Simulation summary

monazite SmPO4 by revPBE => unit-cell edge length a 6.434 Å, lattice constant b 7.025 Å, c-axis lattice parameter 8.184 Å, β 125.37 degrees [experimental value: b = 6.89 Å (powder X-ray diffraction, on the paper's own axes)]
L21 Ni2HfSn by optB86b-vdW => unit-cell edge length a 6.233 Å [experimental value: a = 6.237 Å (AlCu2Mn type, powder)]
Ni2Mo3O8 in P63mc by RPBE => V/N 11 Å³ per atom
Be in P63/mmc, #194 by r2SCAN+D3 => rigidity modulus μ of the isotropic aggregate 176 GPa, isotropic Young's modulus 364 GPa, effective isotropic Poisson ratio 0.0329, elastic stiffness c11 346 GPa, elastic stiffness c12 28.2 GPa, elastic stiffness c13 -0.2 GPa [experimental value: shear modulus 141 GPa (293 K, low reliability), Young's modulus 290 GPa (293 K), Poisson's ratio 0.05 (293 K), C11 292.3 GPa (hcp, single crystal, 298 K), C12 26.7 GPa (hcp, single crystal, 298 K), C13 14 GPa (hcp, single crystal, 298 K)]
α-ZrPt by vdW-DF-cx => V/N 19 Å³ per atom [experimental value: ZrPt (Pm-3m): volume 18.13 Å³/atom (diffraction)]
RhAs3 in Im-3 by r²SCAN => rigidity modulus μ of the isotropic aggregate 83.5 GPa, isotropic Young's modulus 206 GPa, effective isotropic Poisson ratio 0.232, elastic stiffness c11 248 GPa, elastic stiffness c12 67.8 GPa, elastic stiffness c13 67.8 GPa
NaCeP2Se6 in P21/c, #14 by MS2 => V/N 26 Å³ per atom [experimental value: volume 25.52 Å³/atom (293 K, diffraction)]
Cs2ZnGe3Se8 in P212121, #19 by PBE+D3 => unit-cell edge length a 7.585 Å, lattice constant b 12.431 Å, c-axis lattice parameter 17.662 Å [experimental value: a = 7.576, b = 12.619, c = 17.654 Å (293 K, diffraction, on the paper's own axes)]
PbFCl-type BaClF by B3LYP => formation energy per atom -3.6 eV per atom
SnP2S6 in R3, #146 by optB88-vdW => V/N 23 Å³ per atom
Ag8GeS6 in Pna21, #33 by AM05 (remark: it relaxed far from the starting structure) => calculated E_g^dir 0.66 eV [experimental value: band gap 1.39 eV (single crystal, photocurrent quantum yield spectra)]
spinel MgCr2O4 by r2SCAN0 (remark: in its own antiferromagnetic order) => magnetization M 0.0 μB per atom
La5Ge3 in P63/mcm, #193 by AM05 => unit-cell edge length a 8.926 Å, c-axis lattice parameter 6.772 Å [experimental value: a = 8.96, c = 6.8 Å (hexagonal)]
andradite (Ca3Fe2Si3O12) by r2SCAN0 => calculated bandgap 5.5 eV
Cr3B4 in Immm, #71 by optB86b-vdW => formation energy per atom -0.5 eV per atom [experimental value: formation enthalpy -281.2 kJ/mol (orthorhombic, 298 K)]
CrCl3 in C2/m, #12 by r2SCAN+D3 (remark: D3 may have made this false) => magnetization M 0.8 μB per atom [experimental value: CrCl3 (rhombohedral low-temperature phase, R-3): saturation moment per atom 0.75 μB (in a saturating field, 2 K, magnetization)]
monoclinic CuF2 in P21/c by HSE06+D3 => formation energy per atom -1.8 eV per atom [experimental value: formation enthalpy -126.9 kcal/mol, or -1.834 eV/atom (298 K)]
tetragonal Ru2Ge3 by HSE06 => formation energy per atom -0.5 eV per atom
zinc-blende HgSe in F-43m, #216 by PBE+D3 (remark: without LO-TO splitting) => ω_max(Γ) 122 cm⁻¹ [experimental value: highest zone-centre phonon 133 cm⁻¹ (90 K, Raman scattering)]
CdI2-type HfTe2 by optB86b-vdW => V/N 30 Å³ per atom
chalcopyrite CuInSe2 by vdW-DF2 => V/N 28 Å³ per atom [experimental value: volume 24.24 Å³/atom (diffraction)]
BN in F-43m by SCAN => formation energy per atom -1.4 eV per atom [experimental value: formation enthalpy -266.9 kJ/mol (powder, 298.15 K, fluorine bomb calorimetry)]
FeSiO3 orthopyroxene by RPBE => μ_spin(Fe) 3.28 Bohr magnetons
C1b MnNiSb by LAK => μ_spin(Mn) 4.00 Bohr magnetons, μ_spin(Ni) 0.21 Bohr magnetons [experimental value: ordered moment 3.85 μB (half-Heusler, for Mn, spin moment only, XMCD sum rules), ordered moment 0.19 μB (for Ni, 15 K, polarized neutron scattering)]
cubic GaAs by PET-OMat, harmonic, on a structure that the potential relaxed and DFT didn't => TO(Γ) frequency 252 cm⁻¹ [experimental value: zone-centre TO phonon 269 cm⁻¹ (zincblende, 300 K, high-resistivity, oscillator fit to infrared data)]
alpha-Cd3As2 in I41/acd, #142 by revPBE => V/N 28 Å³ per atom [experimental value: volume 25.36 Å³/atom (100 K, diffraction)]
Cu3Au-type PtCu3 by PBE => V/N 13 Å³ per atom
orthorhombic FeSi2 by HSE06 => calculated bandgap 1.6 eV [experimental value: band gap 0.85 eV (β, direct)]
TlTaS3 in Pnma by PBE+D3 => unit-cell edge length a 9.130 Å, lattice constant b 3.484 Å, c-axis lattice parameter 14.233 Å [experimental value: a = 9.228, b = 3.503, c = 14.209 Å (diffraction, on the paper's own axes)]
TaCl3 in C2/m by AM05 (remark: it relaxed far from the starting structure) => V/N 36 Å³ per atom [experimental value: TaCl3 (Fd-3m): volume 41.17 Å³/atom (diffraction)]
LiBH4 in Pnma by PBE0 => calculated bandgap 9.1 eV
orthorhombic CsPbBr3 in Pnma by r2SCAN+rVV10 (remark: of the electrons alone, at long wavelengths) => refractive index 2.03, refractive index anisotropy (Δn) 0.0582